First-principles data

Crystal & Space group & System & observed & Method & Remark & Enthalpy of formation [eV/atom] \\
\hline
Ba3Lu2Se6 & I4/mmm & - & - & vdW-DF-C09 & - & -2.04 \\
CrGa2Sb2 & Ibam & - & - & DFT (r2SCAN) & doubtful: it includes the strain energy of another functional's geometry & -0.07 \\
TiAsTe4 & P2/m & - & - & r²SCAN+D3(BJ) & - & -0.35 \\
Pb4Hg2Se5Te & P-3m1 & - & - & DFT (LDA) & - & -0.38 \\
B2 ScSb & - & - & ScSb (Fm-3m): formation enthalpy = -224 kJ/mol (298 K, direct synthesis calorimetry) & DFT (r2SCAN) & - & -0.68 \\
Rb2NaTa3S9 & P-3m1 & - & - & SevenNet-0 (machine-learned potential) & - & -0.92 \\
Pb5Se7 & C2/m & - & - & PET-OMat-S (machine-learned potential) & - & -0.30 \\
C4H4S2 & P21 & - & - & rVV10 & - & 0.13 \\
ZnTiN2 & Pna21 & - & - & SG4 & doubtful: it includes the strain energy of another functional's geometry & -0.86 \\
KMgCl3 & Pm-3m & - & - & SCAN+rVV10 & - & -2.25 \\
YMn2Co2 & I4/mmm & - & - & TM & not the ground state; doubtful: it includes the strain energy of another functional's geometry & 0.08 \\
InSiP & R3m & - & - & SCAN & - & -0.16 \\
Zr3GeP & P-1 & - & - & DFT (r2SCAN) & - & -0.96 \\
TaCu5 & C2/m & - & - & DFT (r2SCAN) & - & 0.11 \\
Ga4AlBAs4Sb2 & Cm & - & - & DFT-PBEsol & - & -0.14 \\
ScSbSeTe2 & R3m & - & - & HSE06+D3(BJ) & doubtful: it includes the strain energy of another functional's geometry & -0.90 \\
InBi & P-6m2 & - & - & DFT (r2SCAN) & - & 0.13 \\
AlGaNAs & Pmm2 & Pmm2 order with 22% unlike pairs & - & DFT-PBEsol & - & -0.38 \\
C5H5FAtN & P21/m & - & - & r²SCAN+D3(BJ) & - & -0.27 \\
Pr2O2Te & P-3m1 & - & - & MACE-MPA-0 (machine-learned potential) & - & -2.90 \\
SrPd3B & Imma & - & - & DFT-PBEsol & - & -0.46 \\
BaTiSn2O6 & P4mm & - & - & hybrid DFT (HSE06) & doubtful: it includes the strain energy of another functional's geometry & -2.27 \\
AgCuBr6 & R-3 & - & - & vdW-DF3-opt2 & - & -0.34 \\
vacancy-ordered double perovskite Rb2SeBr6 & - & - & - & hybrid DFT (HSE06) & - & -1.01 \\
V4Pt3Co & P4/mmm & - & - & DFT (r2SCAN) & doubtful: it includes the strain energy of another functional's geometry & -0.26 \\
Pd2HfGe2 & I4/mmm & - & - & MS0 & - & -0.56 \\
HfTi3Si4 & Pmmm & - & - & SCAN & doubtful: it includes the strain energy of another functional's geometry & -0.49 \\
BaCaRuBO6 & F-43m & - & - & DFT (r2SCAN) & not the ground state & -1.83 \\
CaSc2FeS6 & R-3 & - & - & DFT (r2SCAN) & - & -1.50 \\
Sr3Cu2Zn2Sb4 & P-3m1 & - & - & DFT (LDA) & doubtful: it includes the strain energy of another functional's geometry & -0.62 \\
Ca3MgO12 & C2 & - & - & optB88-vdW & doubtful: it includes the strain energy of another functional's geometry & -1.82 \\
C10H8Br2Cl2Sb2Pt & P-1 & - & - & HSE06+D3(BJ) & doubtful: it includes the strain energy of another functional's geometry & 0.07 \\